Computed values

* SnZrS$_{3}$Te (P1), superlattice with 1/1 periodicity: PBEsol formation energy -0.60 eV atom⁻¹
* MoWS$_{4}$ (P$\bar{6}$m2): PBE+D3(BJ) calculated band gap 0.82 eV; vs observed: MoWS4 (alloy, P63/mmc): band gap = 1.4 eV (photoluminescence at ambient conditions)
* Ge$_{2}$Sb$_{2}$S$_{5}$, atomically thin sheet, two monolayers stacked with a 180° twist, sulfur above deeper-lying sulfur: LDA ionisation energy 5.55 eV
* hexagonal close-packed Zr: revPBE electronic density of states near the Fermi level (within about 0.4 eV) 1.126 states/eV per atom
* InY$_{2}$ (P6$_{3}$/mmc): PBE density 5.709 g cm⁻³, average distance from each atom to its closest neighbor 3.202 Å, a-axis lattice constant 5.395 Å, length of lattice vector c 6.753 Å, mean bond length at the Y site for 11-fold coordination 3.454 Å; vs observed: a = 5.36, c = 6.765 Å (powder)
* SnGeSeS (Cm), superlattice with 4/4 periodicity: PET-OMAD-S (machine-learned potential) volume per atom 23.4 Å3/atom
* tetragonal WSi$_{2}$ (I4/mmm): LDA electronic density of states near the Fermi level (within about 0.4 eV) 0.133 states/eV per atom
* SnPdTe$_{2}$ (P2$_{1}$/m): PET-OMAD-S (machine-learned potential) bulk modulus 37 GPa
* Zr$_{2}$SSe$_{3}$ (P3m1): LDA volume per atom 23.1 Å3/atom
* PtSeTe, sheet, two layers, parallel, Te over Se: HSEsol calculated band gap 0.71 eV
* GaInCu$_{2}$O$_{4}$ (P$\bar{6}$m2), superlattice with 2/2 periodicity: PBE (remark: doubtful) harmonic mean of the directional hole effective masses 3.073 mₑ
* Zr$_{3}$Hf$_{3}$C$_{2}$N$_{2}$ (R$\bar{3}$), superlattice with 2/2 periodicity: PBE volume per atom 14.8 Å3/atom
* Bi$_{2}$Te$_{3}$, atomically thin sheet, parallel bilayer, Te-on-Bi stacking: RPBE+D3 ionisation energy 5.13 eV
* GaAlN$_{2}$ (P3m1), superlattice with 4/4 periodicity: HSE06@PBE calculated band gap 3.54 eV
* NiCoCuGe$_{2}$ (Pm), superlattice with 2/2 periodicity: LDA (remark: doubtful: it includes the strain energy of another functional's geometry) formation energy -0.23 eV atom⁻¹
* PbCl$_{2}$, atomically thin sheet, parallel-stacked bilayer with Cl directly above non-interfacial Cl: HSE06@PBE ionisation energy 7.93 eV
* LiSbSe$_{2}$ (Pmmn): PBE volume per atom 23.8 Å3/atom
* GeSb$_{2}$Se$_{4}$, atomically thin sheet, two monolayers in the same orientation, selenium above selenium: LDA (remark: doubtful) workfunction 4.61 eV
* Sr2CuO2Br (R-3m): LDA density 4.657 g cm⁻³, average distance from each atom to its closest neighbor 2.206 Å, a-axis lattice constant 3.958 Å, length of lattice vector c 27.65 Å, mean bond length at the Sr site for 3-fold coordination 2.370 Å; vs observed: a = 4.024, c = 28.511 Å (diffraction)
* half-Heusler NiTiGe (F$\bar{4}$3m): PBE volume per atom 15.2 Å3/atom
* PdPtSi$_{2}$ (Pmc2$_{1}$): PBE electronic density of states near the Fermi level (within about 0.4 eV) 0.266 states/eV per atom
* SnPbSSe (R3m): HSE03 (remark: doubtful: the step to a band edge, which was taken from another method's bands, may not hold here) calculated band gap 0.00 eV
* K2CdPbPSb (Pm), 1 + 1 superlattice: HSE06@PBE calculated band gap 0.55 eV
* ScBiO$_{3}$ (R3c): SevenNet-l3i5 (machine-learned potential) volume per atom 14.0 Å3/atom; vs observed: ScBiO3 (C2): volume = 13.73 Å³/atom (diffraction)